formula	space group	system	method	remark	calculated E_gap [eV]	measured
GaAl4As3Sb2	R3m	-	HSE06	-	0.87	-
TiSnO4	Cmmm	-	AM05	-	1.55	-
MgV2O6	C2/m	(110) surface, 9.8 Å film	PBEsol	-	2.46	-
KAuS(100) surface	Cmcm	9.4 Å thick film	r²SCAN+D4	-	2.42	-
TiZrO4(100) surface	P-421m	7.2 Å thick film	vdW-DF-cx	-	2.51	bulk TiZrO4 (alloy, Pbcn): band gap = 3.65 eV (diffuse reflectance at room temperature)
GeSi3	P3m1	-	PBE0@PBE	-	1.58	-
Ni	-	thin film exposing the (10-10) face, around 9 angstroms thick, outermost nickel swapped out for platinum	revPBE	-	0.00	-
AgO	-	thin film exposing the (101) face, ~8 Å thick	PBE+D3(BJ)	-	0.00	-
Rb4IrAuC4	P-3m1	-	HSE06@PBE	doubtful: the k-mesh, or the interpolation on it, may be too coarse	1.15	-
orthorhombic PbCl2	-	-	HSE06@PBE	-	4.76	band gap = 4.88 eV (orthorhombic, 298 K)
NbZrS2Te2	P2/m	ultrathin sheet, thickness of 2 layers	r²SCAN+D3(BJ)	-	0.00	-
tetragonal ZrO2(101) surface	-	11.8 Å thick film	HSE06@PBE	-	5.73	bulk ZrO2 (tetragonal, P42/nmc): band gap = 5.8 eV